Computed values

A neutral Ca vacancy in Ca3TlN [Pm-3m] (40-atom cell, from the pure elements) was studied in rMS-RPBEl (remark: doubtful: it includes the strain energy of another functional's geometry), where its E_f equals 2.52 eV.

The (100) surface of LaCo2AsN [Cmcm] (5.6 Å film) was studied in HSE06 hybrid DFT, where its magnetization M equals 0.87 μ_B/atom.

orthorhombic GaAlFe6 [Amm2] was studied in DFT (PBEsol), where its crystal density equals 7.730 g cm⁻³, its mean NN distance equals 2.470 angstrom, its avg. distance from Ga to its 12 NNs equals 2.559 angstrom and its avg. distance from Al to its 12 NNs equals 2.558 angstrom.

monoclinic CoZr2Ge(001) surface [P21/m] (13.7 Å slab) was studied in SOGGA, where its density of electronic states g(E) within roughly 0.2 eV on either side of the Fermi level equals 0.931 states/eV per atom.

The (010) surface of PdIn2 [Fddd] (4.9 Å film) was studied in r2SCAN meta-GGA, where its mean NN distance equals 2.698 angstrom, its distance between the top and bottom atomic planes of the slab equals 4.162 angstrom and its minimum nearest-neighbour distance equals 2.624 angstrom.

Within HSE06 hybrid DFT, V_Ru (q = 0) in tetragonal Ga4Ru4Ba3 [I-42m] (33-atom cell, chemical potentials of the pure elements) (remark: doubtful: it includes the strain energy of another functional's geometry) is found to have an E_f of 0.39 eV.

Ga2BN2P [Imm2] was studied in MVS, where its me* equals 0.34 m_e.

A neutral Fr vacancy in FrRb3Se2 [P-4m2] (24-atom cell) was studied in HSE06 hybrid DFT, where its calculated largest energy gap near the Fermi level equals 2.184 eV, its net spin magnetisation per cell equals 1 μ_B and its largest atomic spin magnetic moment equals 0.074 μ_B.

chalcopyrite CuBSe2(110) surface (7.4 Å slab) was studied in r2SCAN meta-GGA, where its electron affinity equals 3.93 eV.

triclinic MoNa4N2S2 [P-1] was studied in PET-MAD-S 1.6 (machine-learned potential), where its incompressibility equals 31 GPa.

Within GAM, tetragonal ZrRb2Cl4Br2(101) surface [I4/m] (6.0 Å slab) is found to have a calculated bandgap of 3.33 eV. In experiments on bulk ZrRb2Cl4Br2 (alloy, Fm-3m), the optical gap is 3.78 eV (optical band gap).

The (100) surface of Li2BaGeO4 [I-42m] (10.8 Å film) was studied in HSE06 hybrid DFT, where its calculated bandgap equals 4.54 eV.

hexagonal PtCaAs [P-6m2] was studied in r2SCAN meta-GGA, where its E_form equals -1.15 eV atom⁻¹.

Nb3Ag [Fm-3m] was studied in DFT (PBEsol), where its density of electronic states g(E) within roughly 0.4 eV on either side of the Fermi level equals 0.979 states/eV per atom, its polycrystalline shear modulus in the Voigt-Reuss-Hill approximation equals 37.34 GPa, its Young's modulus (Voigt–Reuss–Hill average) equals 104.7 GPa, its enthalpy of mixing ΔH_mix with respect to pure Im-3m niobium and Im-3m silver equals 257.5 meV atom⁻¹, its Poisson's ratio from the Hill-averaged bulk and shear moduli equals 0.402 and its longitudinal acoustic velocity (polycrystalline average) equals 4.960 km/s.

hexagonal ZnZr6Sb2(10-10) surface [P-62m] (6.6 Å slab) was studied in r2SCAN meta-GGA, where its surface energy per unit area equals 1.70 J/m^2.

Within DFT (PBEsol), trigonal Cd3MgSe3Te(11-20) surface [P3m1] (6.5 Å slab) is found to have a VBM depth below vacuum of 5.70 eV.

B substituting for C in MgCN2 [I-42d] (1 in 8) was studied in DFT-LDA, where its net spin magnetisation per cell equals 1 μ_B and its largest atomic spin magnetic moment equals 0.274 μ_B.

Pt_Ir (site 1 of 2) in orthorhombic Co3Ir3W2 [Amm2] (1 out of 12) was studied in HSE06 hybrid DFT, where its density of electronic states g(E) within roughly 0.4 eV on either side of the Fermi level equals 0.345 states/eV per atom, its spin polarization ratio near the Fermi energy equals 28.62 %, its net spin magnetisation per cell equals 17.23 μ_B and its largest atomic spin magnetic moment equals 1.950 μ_B.

Within SevenNet-l3i5 (machine-learned potential), NaCu3ZrTeSeS2 [Cm] is found to have an atomic volume of 22.7 A^3/atom.

tetragonal Fe4YbGe2(100) surface [P42/mnm] (7.1 Å slab) was studied in rMS-RPBEl, where its work function Φ equals 4.23 eV.

tetragonal MoTaN(101) surface [P4/nmm] (11.4 Å slab) was studied in optB88-vdW (remark: doubtful: it includes the strain energy of another functional's geometry), where its surface energy per unit area equals 3.51 J/m^2.

Within r2SCAN meta-GGA, monoclinic Ni2PtPd3Fe3 [Cm] is found to have a crystal density of 11.13 g cm⁻³, a mean NN distance of 2.575 angstrom, an a of 8.290 angstrom, a cell parameter along the b axis of 3.820 angstrom, a c-axis length of 7.885 angstrom and an angle between the a and c axes of the conventional cell of 107.2 °.

Within rev-vdW-DF2, the (010) surface of Nb5Al [Cmmm] (13.6 Å film) is found to have a work function Φ of 4.93 eV.

Within DFT (PBEsol), Mn_Co in tetragonal In5CoEr [P4/mmm] (1 out of 4) (remark: doubtful) is found to have a substitutional energy of 0.54 eV.